1. Br6 Cs2 Mn1 (111) surface (Fm-3m), 12.2 Å film: HISS (remark: doubtful: it includes the strain energy of another functional's geometry) specific surface energy 0.06 J m⁻²
2. Mo1 Nb1 W2 (110) surface (F-43m), 11.2 Å film: r2SCAN (remark: doubtful) average DOS within approximately ±0.2 eV of the Fermi level 0.626 states/eV per atom
3. Sc8Fe3RuPd4 (I4/mmm): SevenNet-0 (machine-learned potential) ΔH_f -0.65 eV per atom
4. Ag1 Au1 Pd2 Zn1 (Cmcm): SG4 ΔH_f -0.31 eV per atom
5. MgRh3In2 (P4/mmm), (110) surface, 4.5 Å film: r2SCAN specific surface energy 1.52 J m⁻²
6. As4 Au1 Ba2 Cu3 (P-4m2): optB88-vdW average DOS within approximately ±0.4 eV of the Fermi level 0.401 states/eV per atom
7. C2 N2 Nb3 Zr1 (110) surface (P4/mmm), 8.9 Å film: r2SCAN specific surface energy 1.43 J m⁻²
8. L10 VIr (P4/mmm): r2SCAN average DOS within approximately ±0.4 eV of the Fermi level 1.029 states/eV per atom
9. TaMoCo4Pt2 (Amm2), neutral Pt-on-Ta antisite, 32-atom cell: r2SCAN average DOS within approximately ±0.4 eV of the Fermi level 0.625 states/eV per atom, spin polarisation of the electronic states near the Fermi level -0.78 %, total spin moment per cell 19.6 μB, largest on-site spin moment 1.634 μB
10. HfPt4Se10 (P-3m1), neutral Se vacancy (site 1 of 5), 45-atom cell, from the pure elements: rVV10 ΔE_f 1.78 eV
11. Se8 Sn2 Ta1 V1 (P2/m): r²SCAN+D3(BJ) cell parameter a 6.655 angstrom, b-axis lattice constant 3.639 angstrom, lattice parameter c 12.02 angstrom, density 6.283 g/cm3, average nearest-neighbor distance 2.593 angstrom, β (conventional cell) 90.01 °
12. Cu2 Lu1 Si2 (I4/mmm): r²SCAN-L average DOS within approximately ±0.4 eV of the Fermi level 0.214 states/eV per atom
13. Ce1 Ru4 Sn6 (001) surface (I-42m), 9.7 Å film: r2SCAN specific surface energy 1.48 J m⁻²
14. Cl2 Se12 Y21 (P1), close pair: PBEsol average DOS within approximately ±0.4 eV of the Fermi level 0.721 states/eV per atom, pair binding energy (negative = bound) 0.051 eV
15. Co4 Fe1 (0001) surface (R-3m), 4.0 Å film: r2SCAN vacuum work function 4.65 eV
16. Sc4CoZnGa2 (R-3m), neutral Co-on-Zn antisite, 32-atom cell: PBEsol average DOS within approximately ±0.4 eV of the Fermi level 0.579 states/eV per atom, spin polarisation of the electronic states near the Fermi level 2.75 %, total spin moment per cell 2.659 μB, largest on-site spin moment 1.011 μB
17. Ga2 Ru1 Sc4 Zn1 (R-3m), Au incorporated on the Ru sublattice (Au_Ru), 1 in 4: MS1 average DOS within approximately ±0.4 eV of the Fermi level 0.462 states/eV per atom
18. O7 Sr2 V2 (C2/m): PBEsol ΔH_f -2.83 eV per atom
19. Cu1 Se2 (P6_3/mmc): MACE-MPA-0 (machine-learned potential) V/N 21.3 Å³/atom [lab value: Cu1 Se2 (Pnnm): volume 20.40 Å³/atom (diffraction)]
20. Fe3 Pd2 (P4/mmm), Pt incorporated on the Pd sublattice (Pt_Pd) (site 2 of 2), 25% Pt: SCAN average DOS within approximately ±0.4 eV of the Fermi level 0.635 states/eV per atom, spin polarisation of the electronic states near the Fermi level -61.15 %, total spin moment per cell 19.54 μB, largest on-site spin moment 3.260 μB
21. Cu3 In4 Ni5 (P3m1), Cd incorporated on the In sublattice (Cd_In) (next to 3 Cu, 3 In and 8 Ni), 1 in 12: r2SCAN average DOS within approximately ±0.4 eV of the Fermi level 0.535 states/eV per atom
22. Pt1 S1 (P4_2/m), Na incorporated on the Pt sublattice (Na_Pt) (site 1 of 3), 1 in 16: PET-OMat-S (machine-learned potential) substitution energy 0.12 eV
23. BaCaSbBr (R-3m), neutral Br vacancy, 32-atom cell, from the pure elements: r²SCAN+D3(BJ)-ATM (remark: doubtful: it includes the strain energy of another functional's geometry) ΔE_f 4.55 eV
24. Hf1 N2 Zr1 (Pmmn): rMS-RPBEl computed band-gap energy 0.00 eV